Calculated properties

| Compound | Symmetry | System | experiment | Method | Remark | ω_max(Γ) [cm⁻¹] |
|---|---|---|---|---|---|---|
| rhombohedral InYAgNaI6 | R3, No. 146 | +2% equibiaxial strain in (0001) | - | HSE06 hybrid DFT | without LO-TO splitting | 153 |
| tetragonal Ni2HfSi2 | I4/mmm, No. 139 | under an applied pressure of 20 GPa | - | HSEsol | without LO-TO splitting | 596 |
| orthorhombic CoFeMn2 | Pmm2, No. 25 | under an applied pressure of 4 GPa | - | HSE06 hybrid DFT | without LO-TO splitting | 324 |
| rhombohedral PbAg2GeCl6 | R3, No. 146 | - | - | MACE-MPA-0 (machine-learned potential) | without LO-TO splitting | 247 |
| tetragonal AlGa6Sb7 | I-4m2, No. 119 | - | - | DFT (PBEsol) | without LO-TO splitting | 330 |
| tetragonal Ag2MgBa3 | P4/mmm, No. 123 | - | - | HSE06 hybrid DFT | without LO-TO splitting | 142 |
| SrZnSi2N4 | I-4 | - | - | PET-OMAD-S+D3(BJ) (machine-learned potential) | without LO-TO splitting | 896 |
| KCl | P63/mmc | - | KCl (Fm-3m): highest zone-centre phonon = 145.4 cm⁻¹ | DFT (PBEsol) | without LO-TO splitting | 155 |
| Na2HfCl2Br4 | C2/m | - | - | PET-OMAD-S (machine-learned potential) | without LO-TO splitting | 286 |
| trigonal TiZnN2 | P3m1, No. 156 | - | - | DFT (PBEsol) | without LO-TO splitting | 700 |
| monoclinic Ba3NF3 | P21/m, No. 11 | - | - | r2SCAN meta-GGA | without LO-TO splitting | 379 |
| hexagonal Mn3Ir3CrV | P-6m2, No. 187 | uniaxial strain ε = -2% along [11-20] | - | SevenNet-l3i5 (machine-learned potential) | without LO-TO splitting | 312 |
| InBi | P4/nmm | - | - | r2SCAN meta-GGA | doubtful: it relaxed to a cell whose proportions differ from the given one's by over 8%; without LO-TO splitting | 136 |
| L21 SnFe2Ti | - | +1.8% shear, axes [001] and [110] | - | HSE06 hybrid DFT | without LO-TO splitting | 298 |
| tetragonal FeCeGe3 | I4mm, No. 107 | under an applied pressure of 5 GPa | - | DFT (PBEsol) | without LO-TO splitting | 354 |
| MnP-type PtSi | - | uniaxial strain ε = +1% along [001] | - | MACE-MPA-0 (machine-learned potential) | without LO-TO splitting | 368 |
| rhombohedral Pb2AgLiBr6 | R3, No. 146 | - | - | r2SCAN meta-GGA | without LO-TO splitting | 191 |
| AgAlC4P2N2 | Cmm2 | - | - | PET-OMAD-S (machine-learned potential) | without LO-TO splitting | 2238 |
| cubic WCo | Pm-3m, No. 221 | - | - | DFT (PBEsol) | not the ground state; without LO-TO splitting | 135 |
| orthorhombic AlMnGe | Pnma, No. 62 | lattice fixed to that of MnAlSi | - | DFT (PBEsol) | without LO-TO splitting | 491 |
| rhombohedral Al2In3P2Sb3 | R3m, No. 160 | - | - | DFT-LDA | without LO-TO splitting | 423 |
| orthorhombic NiCoRuW | Pmmm, No. 47 | +2% equibiaxial strain in (001) | - | r2SCAN meta-GGA | without LO-TO splitting | 262 |
| hexagonal SiGe | P63mc, No. 186 | +1% equibiaxial strain in (10-10) | Si0.5Ge0.5 (diamond-type random alloy, Fd-3m): highest zone-centre phonon = 490 cm⁻¹ (film, 300 K, Raman scattering) | r2SCAN meta-GGA | without LO-TO splitting | 410 |
| Sr2CuO4 | I4/mmm | - | - | HSE06 hybrid DFT | without LO-TO splitting | 533 |
| Ca2RuNiGe2 | P-4m2 | - | - | DFT (PBEsol) | without LO-TO splitting | 269 |
| LiNbO3-type TiMgO3 | - | - | TiMgO3 (R-3): highest zone-centre phonon = 714 cm⁻¹ (powder, 293 K, Raman spectroscopy) | rigid-ion Morse (force field) | without LO-TO splitting | 822 |
| orthorhombic HgAg2GeS2Te2 | Fmm2, No. 42 | - | - | r2SCAN meta-GGA | without LO-TO splitting | 340 |
| tetragonal Ba2GeO4 | I4/mmm, No. 139 | - | - | r2SCAN meta-GGA | without LO-TO splitting | 535 |
| hexagonal In3Cu2La | P6/mmm, No. 191 | - | - | MACE-MPA-0 (machine-learned potential) | without LO-TO splitting | 194 |
| Lu3RhNi2 | P4/mmm | - | - | DFT (PBEsol) | without LO-TO splitting | 156 |
| monoclinic SnSi4Ge2C | Pm, No. 6 | -1% equibiaxial strain in (001) | - | HSE06 hybrid DFT | without LO-TO splitting | 772 |
| cubic CdPd7 | Fm-3m, No. 225 | uniaxial strain ε = +1.2% along [110] | - | r2SCAN meta-GGA | without LO-TO splitting | 218 |